AgLiTaNbO6 in R3, +1% uniaxial strain along [0001] by PBE => mean atomic volume 12.0 Å³ per atom
MgGeSb2 in Pna21 by PET-OMat-S (machine-learned potential) => mean atomic volume 32.6 Å³ per atom
gamma-CuBr in F-43m, cubic by PET-OMAD-S (machine-learned potential) => mean atomic volume 21.8 Å³ per atom; vs measured: volume = 23.09 Å³/atom (diffraction)
delafossite CuTaN2 in R-3m by PET-OMAD-S (machine-learned potential) => mean atomic volume 12.2 Å³ per atom; vs measured: volume = 12.38 Å³/atom (293 K, diffraction)
SnSi4C5 in Imm2, orthorhombic, (001) in-plane biaxial strain of +1% by GFN1-xTB (tight binding) => mean atomic volume 11.7 Å³ per atom
wurtzite CdS by r2SCAN (remark: doubtful) => mean atomic volume 25.5 Å³ per atom; vs measured: volume = 25.12 Å³/atom (diffraction)
cubic ReO3 by PET-OMAD-S (machine-learned potential) => mean atomic volume 13.2 Å³ per atom; vs measured: volume = 13.02 Å³/atom (diffraction)
Ba2LaCu2BiO7 in Pmm2 by r2SCAN => mean atomic volume 15.2 Å³ per atom
ScGa2AlO6 in R3, rhombohedral by PBEsol => mean atomic volume 9.9 Å³ per atom
VSi in Cmmm, orthorhombic by PBE => mean atomic volume 13.1 Å³ per atom
Sr3Hf2SnO9 in P-3m1, trigonal by SevenNet-0 (machine-learned potential) => mean atomic volume 14.1 Å³ per atom
Ti3Ir3GeSi2 in P-62m, hexagonal by r²SCAN+rVV10 => mean atomic volume 14.7 Å³ per atom